Computed values

| Compound | Space group | Case | Functional | Remark | Result | measured |
|---|---|---|---|---|---|---|
| the reaction CF2C(O)CC(CF3)O* → CF3C(O)CC(CF)O* + F* on Cu(111) | - | - | r2SCAN+rVV10//rev-vdW-DF2 | not checked against measurements | reaction energy at infinite separation of the adsorbed species -0.21 eV | - |
| a-InGaZnO$_{4}$ at a low density of 4.75 g/cm³ | - | In atom (with a share of the trapped electrons; neighbours O at 2.02, 2.20 and 2.24 Å; nearest metal In at 2.77 Å; 2.14 Å from the defect) at an O vacancy holding one H (charge -1; as H on metal; the missing O was bonded to 2 In and 1 Zn; nearest metals In at 2.1 Å, In at 2.1 Å, Zn at 2.2 Å, Zn at 2.7 Å and Zn at 3.6 Å) | DFT-r2SCAN | not checked against measurements; a learned potential made the glass; metals trap two of the electrons, and in HSE06 such forms are almost never as stable as charge +1; without the cell's charged background, about 0.2 eV higher per unit of positive charge; with the core hole its sign may differ | initial-state ΔBE(In 1s) vs. the In mean in the defect-free film 0.46 eV; initial-state contribution to the In 1s binding energy shift, referenced to the same atom with no defect present 0.36 eV | - |
| a regular Ga-O bond near the interface of amorphous HfO2 on amorphous InGa3Zn2O8 | - | 1.6 Å into the amorphous InGa3Zn2O8 from interface 2, total charge 0, reaction: among the atoms of Ga-O + H2, a step that breaks Ga-O, In-O, In-O, Hf-O, Hf-H and H-H and forms In-H, O-Hf and O-H | HISS + transition-state theory with a kT/h prefactor | one path at one site in one model; a more direct path may be much lower; the reactants have a lower arrangement; not checked against measurements | log10 of the zero-point-energy-corrected forward reaction frequency in Hz (s⁻¹) at 125 °C 0.1; log10 of the zero-point-energy-corrected forward reaction frequency in Hz (s⁻¹) at 400 °C 5.6 | - |
| SnAgLu | P$\bar{6}$2m | - | DFT-r2SCAN | - | lattice parameter a 7.274 Å; unit-cell parameter c 4.423 Å | a = 7.238, c = 4.425 Å (polycrystal, X-ray diffraction) |
| SiH$_{3}$N(C(CH$_{3}$)(NCH(CH$_{3}$)$_{2}$))(CH(CH$_{3}$)$_{2}$) adsorbate on the Ni/Si-terminated NiSi(111) slab | - | - | rev-vdW-DF2 | - | adsorption-induced change in zero-point energy 0.04 eV; adsorbate net charge from Bader charge analysis -0.15 e; ΔWF on adsorption, 1.54 nm² per adsorbate -1.32 eV; highest-frequency harmonic mode of the adsorbate 3050 cm^-1 | - |
| hafnium(IV) oxide (HfO$_{2}$) | Pca2$_{1}$ | Si on the Hf site (Si$_\text{Hf}$), lowest formation energy configuration for each q | DD-r2SCAN | not checked against measurements | trap level E$_{t}$ − E$_{v}$ (+/0) 1.40 eV; pressure coefficient of ε(+1/0) − E$_{V}$ -5 meV/GPa; pressure coefficient of E$_{C}$ − ε(+1/0) 16 meV/GPa | - |
| beta-trisilicon tetranitride | - | Si self-interstitial (Si$_\text{i}$), net spin moment: 1 μB for charge +3, 0 μB for charge +2, metastable defect configuration for charge +2 | DFT-r2SCAN | one charge would lose its carrier to a band; from an extrapolated curve; such values missed their lab check | relaxation energy in charge state +3, from the equilibrium geometry of charge state +2 1.04 eV; Huang–Rhys factor for lattice relaxation after the charge-state change +2 → +3, evaluated in charge state +3 18 | - |
| an adatom of Sb on free-standing monolayer 2H-WSe2 | - | - | DFT-HSE06 | such values missed their lab check | trap level E$_{t}$ − E$_{v}$ (+/0) 0.16 eV; trap depth E$_{c}$ − E$_{t}$ (+/0) 1.92 eV; (+1/0) transition level referenced to vacuum -5.32 eV; trap level E$_{t}$ − E$_{v}$ (0/-) 2.29 eV; trap depth E$_{c}$ − E$_{t}$ (0/-) -0.21 eV; (0/-1) transition level referenced to vacuum -3.19 eV | - |
| pristine iridium (111) substrate | - | surface Ir atom (bonded to 9 Ir, and to Cl of the adsorbate; level with the adsorbate-free surface's top heavy atom; one of 6 alike) beside the adsorbed product of the step SiH2Cl* → SiH2* + Cl* (earlier: SiH2Cl2 dissociates at its bond to Cl), surface concentration Γ = 0.98 nm⁻² | PBEsol ΔSCF on r2SCAN+rVV10 geometries | its lab check passed, but had no case like this; one H had left the Si atom beforehand, which the equation doesn't show; the product may have lower forms | Ir 4f7/2 BE (vs. E$_{F}$, one-point calibration to experiment) 60.46 eV; Ir 4f7/2 BE shift from the substrate signal -0.34 eV | - |
| a free-standing (112) film of 8 cation layers cut from tetragonal (P42/nmc) Hf0.5Zr0.5O2 | - | indexed on a 3.6 × 3.6 × 5.2 Å cell, Hf and Zr in alternate planes, with 1 × (O replaced by NH) on each face per 37 Å² cell | r2SCAN on r2SCAN+rVV10 geometries | not checked against measurements | energy of the parent bulk crystal relative to the bulk monoclinic (P21/c) phase 114.1 meV per cation | - |
| wurtzite Al0.67Sc0.33N with B on 8.33% of the cation sites | - | (0001) film at 0% biaxial strain, one quasi-random Al28Sc16B4N48 cell, single domain | r2SCAN+rVV10 | - | clamped-ion piezoelectric coefficient e33 -0.44 C m⁻²; e33 − e33^(0), with e33^(0) the clamped-ion term 2.59 C m⁻²; clamped-ion elastic modulus C33 374 GPa | - |
| La on Al's site in a stack of amorphous Al2O3 between Ru(0001) electrodes | - | 8.9 Å from the electrode's outer plane at interface 2, in the amorphous Al2O3, at a site bonded to 4 O, 10.5×10¹³ per cm² | DFT-HSE06 | one site in one model; the defect moves or rebonds away from this site; run without spin | defect charge state with E$_{F}$ aligned to the electrode Fermi level 0.00 e; electrons donated by the defect to the electrode (Bader) 0.08; minimum bond length at the La atom (La–O bond) 2.29 Å; q$_{B}$(La), the net Bader charge 2.26 e | - |
| β-Ta2H | C222 | - | r2SCAN+rVV10//rev-vdW-DF2 | not checked against measurements | formation free energy at 200 °C including harmonic vibrational contributions, with solid Ta and H$_{2}$ gas at 1 bar as reference states -0.057 eV/atom; formation free energy at 300 °C including harmonic vibrational contributions, with solid Ta and H$_{2}$ gas at 1 bar as reference states -0.031 eV/atom; formation free energy at 400 °C including harmonic vibrational contributions, with solid Ta and H$_{2}$ gas at 1 bar as reference states -0.004 eV/atom | - |
| bare W(110) vs. AlN(0001), surface Al atoms ¾ NH$_{2}$-capped and ¼ NH$_{3}$-capped | - | initial uptake of tetrakis(dimethylamido)hafnium after the inhibitor (dimethylamino)trimethylsilane (100 Pa; a layer with a one-molecule gap in each cell wherever it stays), precursor partial pressure 10 Pa | transition-state theory on rev-vdW-DF2//r2SCAN+rVV10 (no better than guessing on published processes) | this method missed its lab check on sticking probabilities; first steps on ideal surfaces, not a film's selectivity; this approach missed its lab check on selectivity; uptake on W(110) may be too high | log10 of the uptake selectivity for W(110) over AlN (ratio of rates) at 150 °C 11.4; log10 of the uptake selectivity for W(110) over AlN (ratio of rates) at 250 °C 10.8; log10 of the uptake selectivity for W(110) over AlN (ratio of rates) at 350 °C 10.4 | - |
| SiOCH model surface of methylated a-SiO$_{2}$ (2.8 Si-CH$_{3}$/nm², 1.4 OH/nm²) | - | reaction O-H* + Ru(EtCp)2 → O-Ru(EtCp)* + EtCpH (Ru(EtCp)2 = bis(ethylcyclopentadienyl)ruthenium) at a full inhibitor layer of benzoic acid (bound by PhCOOH + OH* → C7H5O2* + H2O; 0.7 per nm²), surface cell area 1.45 nm² | r2SCAN+rVV10 | not checked against measurements; an unconfirmed saddle; one patch of a glass that a learned potential made; the slab may have a lower form | E$_{TS}$ − E(separated reactants) 1.69 eV; activation barrier from the adsorbed state 2.49 eV; change in transition-state energy on inhibition, inhibited minus uninhibited, most favourable site on each surface 0.51 eV | - |
| aqueous conversion of [VO(H2O)5]²⁺ (octahedral, doublet) to [VO(H2O)4]²⁺ (square pyramidal, doublet) | - | water in the balanced reaction taken as liquid | LC-ωPBE-D3(BJ)/SMD//B3LYP-D4 with no outer waters | not checked against measurements | standard Gibbs energy change at 25 °C 22.7 kJ/mol | - |